With DFT (LDA), we obtain for Pt2 S1 Se5 Zr1 in Cm (remark: doubtful: it includes the strain energy of another functional's geometry) an energy of formation of -0.69 eV/atom.
With vdW-DF-C09, we obtain for Cl1 Fe2 I1 S2 in Pmm2 a volume of 19.7 Å³/atom.
With DFT-HSE06, we obtain for Co1 Cu1 Ni1 Zr1 in Pmmm an energy of formation of -0.06 eV/atom.
Calculations on Cd1 S1 in R3m (ε_[1-100] = -3%, uniaxial) with DFT (LDA) yield a volume of 23.5 Å³/atom. Experiment gives unstrained Cd1 S1 (F-43m) a volume of 24.81 Å³/atom (diffraction).
With PET-MAD-S 1.6 (machine-learned potential), we obtain for PdPbI6 in R-3m (-0.75% biaxial strain in the (0001) plane) an energy relative to the unstrained cell of 0.289 meV/atom and a mean in-plane stress, positive in tension of -0.154 GPa.
With DFT-PBEsol, we obtain for Hg6S4SeTe in P3m1 an energy of formation of -0.19 eV/atom.
Calculations on Hg4 Mg1 S2 Se4 Zn1 in Cm with DFT-r2SCAN yield a volume of 26.5 Å³/atom.
Calculations on Ca6 O2 Si1 Sn1 in P4/mmm (+2.4% equibiaxial strain in (110), other strain components zero) with PBEsol+D3 yield a calculated band gap of 0.00 eV.
Calculations on Ir1 Pd2 in Pnma with PET-OMat-S (machine-learned potential) yield a volume of 15.0 Å³/atom.
Calculations on Li3 O4 Pu1 in I4/mmm with TM yield a net moment of 0.38 μB/atom.
Calculations on Ag1 Au5 Pd6 in P2/m with MACE-MPA-0 (machine-learned potential) yield a volume of 16.7 Å³/atom.
With DFT-r2SCAN, we obtain for C5 Si2 Ti1 V2 in P3m1 (biaxial ε∥ = -0.5%, (0001) plane) a calculated band gap of 0.00 eV.
With MACE-MPA-0 (machine-learned potential), we obtain for Fe2 Mg1 Pd9 in I4/mmm (I4/mmm-type order, 56% pairs of dissimilar atoms) an energy of formation of -0.22 eV/atom.
With DFT-HSE06, we obtain for Hf4CO in Imma a calculated band gap of 0.00 eV.
With MVS, we obtain for Ni9GeSb2 in P4/mmm (-3% uniaxial strain along [001]) a calculated band gap of 0.00 eV.
With DFT (LDA), we obtain for TiMoCo6 in Fm-3m a volume of 10.8 Å³/atom.